1. monoclinic LiCa2ReO6 [C2/m], neutral Li vacancy (V_{Li}), cell size N_atoms = 40: PBE0-1/3 (remark: doubtful: the k-mesh, or the interpolation on it, may be too coarse) calculated largest eigenvalue gap in the neighborhood of the Fermi level 3.443 eV, calculated gap between the highest occupied and lowest unoccupied levels 0.000 eV
2. Cs2KIrBr6 [Fm-3m], Pd substituting for Ir, 1 in 4: DFT (PBEsol) calculated largest eigenvalue gap in the neighborhood of the Fermi level 0.825 eV, calculated gap between the highest occupied and lowest unoccupied levels 0.000 eV
3. rhombohedral cesium manganese chloride [R3m]: DD-PBE0 calculated largest eigenvalue gap in the neighborhood of the Fermi level 5.970 eV, calculated gap between the highest occupied and lowest unoccupied levels 5.970 eV, largest on-site spin moment 4.548 Bohr magnetons
4. wurtzite-derived magnesium germanium nitride, Cd incorporated on the Ge sublattice (Cd_{Ge}), 1-in-8 replacement: r2SCAN meta-GGA calculated largest eigenvalue gap in the neighborhood of the Fermi level 2.288 eV, calculated gap between the highest occupied and lowest unoccupied levels 0.177 eV [experiment: MgGeN2 (Pna21): band gap 4.28 eV (film, optical transmittance)]